GGA-PBE predicts that rock-salt MgS (Fm-3m) has a calculated smallest direct gap of 3.376 eV.

PBE+U+D3(BJ)-ATM predicts that MgZnO2 (R-3m) (-2.25% uniaxial strain along [0001]) has a calculated smallest direct gap of 3.189 eV. In the lab, MgZnO2 (alloy, P63mc) shows a band gap of 4.5 eV (film).

PW91 gives Al2AsSb (P3m1) (-3% biaxial strain in the (0001) plane) a calculated smallest direct gap of 0.476 eV.

GLLB-SC predicts that Li3Te4TaO12 (P1) has a calculated smallest direct gap of 5.015 eV.